DFT results

CoRuCuAl2 (Pmn21), 2 + 2 superlattice by DFT (r2SCAN) => volume 12.4 Å³/atom
LiTlBr4 (C2/m) by HSE06+D3(BJ) => volume 26.9 Å³/atom
TiNbBi (P4/nmm) by SevenNet-0 (machine-learned potential) => volume 20.2 Å³/atom
PdAu2Se (Cmcm) by DFT (r2SCAN) => volume 18.5 Å³/atom
WNbSe4 (P-6m2) by rev-vdW-DF2 => volume 21.2 Å³/atom
stannite Cu2CdGeSe4 (I-42m) by DFT-PBEsol => volume 22.7 Å³/atom
AgAuAl2S4 (P3m1), 3 + 3 superlattice by PET-OMat-S (machine-learned potential) => volume 18.6 Å³/atom
ordered YSi1.5Ge1.5 (Amm2), 1 + 1 superlattice by hybrid DFT (HSE06) => volume 19.6 Å³/atom
ordered NaCuBr0.5Cl0.5I (P3m1), 2 + 2 superlattice by DFT-PBEsol => volume 29.1 Å³/atom
ordered PtTe0.5Se0.5S (P3m1), 2 + 2 superlattice by rev-vdW-DF2 => volume 20.0 Å³/atom
β-mercury sulfide by DFT (LDA) => volume 24.7 Å³/atom; vs measured: volume 25.05 Å³/atom (diffraction)
BaCa2Mg (P4mm) by PBEsol+D3 => volume 39.1 Å³/atom